Simulation summary

Formula; Space group; Case; Theory; Remark; Result; experimental value
ordered HgS₀.₅Te₀.₅; I4̄2d; -; PBEsol; -; calculated gap between filled and empty levels 0.000 eV; -
BaLa2Te4; Cmcm; neutral Ba vacancy, 28-atom cell; HSE06; -; "calculated widest gap near the Fermi level 1.512 eV; calculated gap between filled and empty levels 1.512 eV"; -
AlAg₅; P3̄m1; (112̄0) surface, thickness t = 8.7 Å; r2SCAN; -; calculated band gap 0.0 eV; -
Sn3Ge7Si2; Cm; Al substituting for Ge (site 3 of 7), 1 in 21; r2SCAN+rVV10; -; density of states within about 0.4 eV of the Fermi level 0.116 states/eV per atom; -
Co₉MoTa₂; P3̄m1; (0001) surface, thickness t = 6.2 Å; PBEsol; -; work function 5.0 eV; -
MnSr₃N₃; Cmcm; cadmium on the manganese site, sublattice concentration 1/4; HSE06; doubtful: it includes the strain energy of another functional's geometry; substitution energy 2.4 eV; -
chalcopyrite AlAgS₂; -; ruthenium on the silver site, sublattice concentration 1/10; r2SCAN+D3(BJ); -; "calculated widest gap near the Fermi level 1.305 eV; calculated gap between filled and empty levels 1.305 eV"; undoped AlAgS2 (chalcopyrite, I-42d): band gap 3.13 eV
Ag5Al4; I4/mmm; neutral Ag vacancy (next to 6 Ag and 6 Al), 27-atom cell, Al-rich; MACE-MPA-0 (machine-learned potential); -; defect formation energy 0.5 eV; -
SnSr₂O₄; Cmce; -; DD-RSH-CAM; -; "calculated widest gap near the Fermi level 6.258 eV; calculated gap between filled and empty levels 6.258 eV"; optical gap 4.6 eV (roughly, at an unstated temperature, by optical absorption)
LaRhGa; P63/mmc; -; PET-OMAD-S (machine-learned potential); doubtful: it relaxed to a cell whose proportions differ from the given one's by over 8%; "elastic constant C11 101.8 GPa; elastic constant C12 144.9 GPa; elastic constant C13 67.53 GPa; elastic constant C33 63.27 GPa; elastic constant C44 11.73 GPa"; -
Al₂AuZr; -; film, in (001) orientation,, slab thickness of about 13 Å, indexed in the ordered cell, Al atoms nearest the surface replaced with Sn; optB88-vdW; -; calculated band gap 0.0 eV; -
ZnBa₂NAs; P2₁/m; neutral interstitial arsenic, 30-atom supercell; r2SCAN; -; "calculated widest gap near the Fermi level 0.994 eV; calculated gap between filled and empty levels 0.000 eV"; -